GGA-PBE predicts that vacancy-ordered double perovskite rubidium hexabromostannate(IV) ((110)-plane biaxial strain: -0.5%) (remark: doubtful) has a mh* (harmonic average over directions) of 1.308 mₑ.

MACE-MPA-0 (machine-learned potential) predicts that Nb4VN5 [I4/mmm, #139] ((100)-plane biaxial strain: +3%) has a mean atomic volume of 10.9 Å3/atom.

LDA gives VSe2 [Pa-3] (remark: doubtful: it includes the strain energy of another functional's geometry) a total energy relative to the octahedrally coordinated 1T polytype of 291.5 meV/atom.

GGA-PBEsol predicts that Fe2Pt3Ni3 [Pmmm, #47] has a unit-cell parameter a of 3.731 Å, a b of 3.744 Å, a c-axis length of 7.215 Å, a mass density of 14.38 g/cm^3 and a mean NN distance of 2.577 Å.

GGA-PBEsol predicts that TiWIr2 [P4/mmm, #123] has a mass density of 17.39 g/cm^3, a mean NN distance of 2.725 Å, a unit-cell parameter a of 2.801 Å, a c-axis length of 7.496 Å and an avg. NN distance at the Ir site (13 neighbors) of 2.828 Å.

GGA-PBEsol gives HgHfCO [P3m1] a mean atomic volume of 16.7 Å3/atom.

When TiSi2 (Fddd) at ambient pressure is measured, the volume is 14.14 Å³/atom (diffraction). GGA-PBE predicts that C54 titanium disilicide [Fddd, #70] (at 4.5 GPa) has a mean atomic volume of 13.7 Å3/atom.

GGA-PBE gives BaPbTi2O6 [Pm, #6] (-1.5% biaxial (001) strain at constant perpendicular cell length) a calculated smallest direct gap of 1.841 eV.

In the lab, MoSe2 (bilayer, P63/mmc) shows a highest zone-centre phonon of 354 cm⁻¹ (few layers, 2 layers, 4 K, near-resonant Raman). GFN1-xTB (tight binding) predicts that 3R-MoSe2 [R3m] (remark: doubtful: it relaxed to a cell whose proportions differ from the given one's by over 8%; without LO-TO splitting) has a highest phonon wavenumber at q = 0 (without LO–TO splitting) of 290 cm⁻¹.

SevenNet-l3i5 (machine-learned potential) gives carbon dioxide [P6422, #181] a ΔE relative to P41212 of 199.8 meV/atom.

vdW-DF2 gives ordered W0.5Mo0.5Co3 [P-6m2, #187] (remark: doubtful: it includes the strain energy of another functional's geometry) an E_f of 0.03 eV atom⁻¹.

PBE0@PBE predicts that a two-dimensional crystal of ordered MoS0.5Se1.5 has a calculated Eg of 2.68 eV.